Calculated properties

## W2BiSmO9 (space group Pnma)
HSE06+D3 results
average volume per atom: 13.8 Å3/atom
observed: volume 14.09 Å³/atom (293 K, diffraction)

## SrMgF4 (strontium magnesium fluoride) (space group P21)
RPBE results
average volume per atom: 14.9 Å3/atom
observed: volume 13.20 Å³/atom (150 K, diffraction)

## Al3Pd2Sm (space group P6/mmm)
revPBE results
average volume per atom: 18.4 Å3/atom
observed: volume 17.76 Å³/atom (diffraction)

## KSb (space group P21/c)
B3LYP results
average volume per atom: 40.8 Å3/atom
observed: volume 37.39 Å³/atom (diffraction)

## LaB4 (lanthanum tetraboride) (space group P4/mbm)
vdW-DF2 results
average volume per atom: 11.6 Å3/atom
observed: volume 11.21 Å³/atom (diffraction)

## β-pyrochlore Os2CsO6
B3LYP results
average volume per atom: 14.9 Å3/atom

## D023 hafnium trialuminide (space group I4/mmm)
r2SCAN meta-GGA results
average volume per atom: 16.9 Å3/atom

## cryolite-type potassium hexafluoroyttrate (space group P21/c)
r²SCAN+D4 results
average volume per atom: 18.3 Å3/atom

## beta-silver iodide (space group P63mc)
vdW-DF-cx results
average volume per atom: 34.2 Å3/atom
observed: volume 34.03 Å³/atom (diffraction)

## SnGaKSe4 (space group I222)
r2SCAN meta-GGA results
average volume per atom: 31.9 Å3/atom

## karrooite (MgTi2O5) (space group Cmcm)
r²SCAN+D3 results
average volume per atom: 11.2 Å3/atom
observed: volume 11.37 Å³/atom (diffraction)

## Cs2ZnGe3S8 (space group P21/c)
SCAN results
remark: it relaxed far from the starting structure
average volume per atom: 28.4 Å3/atom
observed: volume 27.55 Å³/atom (293 K, diffraction)

## CdNa2Ge2S6 (space group Cc)
DFT (PBEsol) results
average volume per atom: 23.9 Å3/atom
observed: volume 23.93 Å³/atom (293 K, diffraction)

## perovskite Ni3MgC
HSEsol results
average volume per atom: 10.5 Å3/atom

## rhodochrosite (manganese carbonate) (space group R-3c)
vdW-DF2 results
average volume per atom: 10.9 Å3/atom
observed: volume 10.29 Å³/atom (295 K, diffraction)

## CsGeB3O7 (space group Pna21)
vdW-DF-cx results
average volume per atom: 13.7 Å3/atom
observed: volume 13.69 Å³/atom (293 K, diffraction)

## In2Na2GeSe6 (space group Cc)
r2SCAN meta-GGA results
average volume per atom: 29.4 Å3/atom
observed: volume 28.33 Å³/atom (293 K, diffraction)

## GaZrPd2 (space group Fm-3m)
HSE06 hybrid DFT results
average volume per atom: 16.5 Å3/atom

## Pd2Ga (space group Pnma)
r²SCAN-L results
average volume per atom: 15.0 Å3/atom
observed: volume 14.54 Å³/atom (diffraction)

## MgCr2O4 (space group Cmcm)
AM05 results
average volume per atom: 9.2 Å3/atom
observed: MgCr2O4 (Fd-3m): volume 10.32 Å³/atom (293 K, diffraction)

## ZnCs2Ge3Te8 (space group P212121)
r2SCAN meta-GGA results
average volume per atom: 38.2 Å3/atom
observed: volume 35.86 Å³/atom (293 K, diffraction)

## AuEuSb (space group P63/mmc)
PBE+D3 results
average volume per atom: 25.5 Å3/atom
observed: volume 26.70 Å³/atom (diffraction)

## β-NaFeO2-type zinc germanium nitride
r²SCANh results
average volume per atom: 11.3 Å3/atom
observed: volume 11.40 Å³/atom (diffraction)

## Al3Ni2Ce (space group P6/mmm)
DFT (PBEsol) results
average volume per atom: 15.8 Å3/atom